Calculated properties

| crystal | space group | system | experimental value | method | remark | maximum zone-center phonon frequency (no LO-TO splitting) [cm^-1] |
|---|---|---|---|---|---|---|
| monoclinic WAlO4 | C2/m, no. 12 | ε_biax = +1% in the (010) plane | - | PET-OMat-S+D3(BJ) (machine-learned potential) | doubtful; without LO-TO splitting | 822 |
| rhombohedral SnTe2 | R-3m, no. 166 | keeping the TiTe2 lattice | - | rVV10 | without LO-TO splitting | 124 |
| tetragonal BeCN2 | I-4m2, no. 119 | uniaxial [001] strain of -2% | - | PET-OMat-S (machine-learned potential) | without LO-TO splitting | 2158 |
| trigonal Hf3PtS3Se5 | P3m1, no. 156 | ε_biax = +2% in the (0001) plane | - | rVV10 | without LO-TO splitting | 291 |
| rhombohedral TlAsS2 | R3m, no. 160 | - | - | GGA-PBEsol | without LO-TO splitting | 265 |
| orthorhombic Y2Pt2Au | Immm, no. 71 | - | - | PET-OMat-S (machine-learned potential) | without LO-TO splitting | 184 |
| hexagonal Na3Sr3P2Sb | P-62m, no. 189 | - | - | GGA-PBEsol | without LO-TO splitting | 219 |
| Pt3S8 | R-3 | - | - | SevenNet-0 (machine-learned potential) | doubtful: it relaxed to a cell whose proportions differ from the given one's by over 8%; without LO-TO splitting | 340 |
| cubic MgTiAuAg | F-43m, no. 216 | - | - | EAM (force field) | without LO-TO splitting | 287 |
| tetragonal Hg5Cu | P4/mmm, no. 123 | - | - | GGA-PBEsol | without LO-TO splitting | 138 |
| MgTiF6 | Fm-3m | - | - | AM05 | without LO-TO splitting | 663 |
| SbSeO | I4/mmm | - | - | MACE-MPA-0 (machine-learned potential) | without LO-TO splitting | 340 |
| tetragonal GeSi4C4Sn | I-4, no. 82 | uniaxial [001] strain of +1.5% | - | GGA-PBEsol | without LO-TO splitting | 756 |
| tetragonal BaAg2Sn2 | I4/mmm, no. 139 | ε_biax = -0.75% in the (100) plane | - | PET-OMAD-S (machine-learned potential) | without LO-TO splitting | 161 |
| tetragonal AgIn2Sn | P4mm, no. 99 | - | - | PET-OMat-S (machine-learned potential) | without LO-TO splitting | 109 |
| tetragonal Nb5Ag | P4/mmm, no. 123 | keeping the Nb5Cu lattice | - | r²SCAN | without LO-TO splitting | 245 |
| monoclinic IrPt5 | C2/m, no. 12 | - | - | r²SCAN | without LO-TO splitting | 195 |
| tetragonal SrZrO2Se | P4mm, no. 99 | - | - | GGA-PBEsol | without LO-TO splitting | 483 |
| monoclinic TaNbTiSi6 | P2, no. 3 | - | - | PET-MAD-S 1.6 (machine-learned potential) | without LO-TO splitting | 385 |
| tetragonal Al5NP4 | I-4, no. 82 | - | - | GFN1-xTB (tight binding) | without LO-TO splitting | 415 |
| orthorhombic CaSn2Se3 | Immm, no. 71 | [001]–[010] shear strain: +1.5% | - | PET-OMat-S+D3(BJ) (machine-learned potential) | without LO-TO splitting | 192 |
| tetragonal CaSnAs2 | I-42d, no. 122 | - | - | r2SCAN+D3(BJ)-ATM | without LO-TO splitting | 246 |
| chalcopyrite CuGaSe2 | I-42d | - | highest zone-centre phonon 257 cm⁻¹ (polarised infrared reflectivity) | GGA-PBEsol | without LO-TO splitting | 243 |
| 1T-HfSe2 | P-3m1 | - | - | HSE06+D3 | without LO-TO splitting | 228 |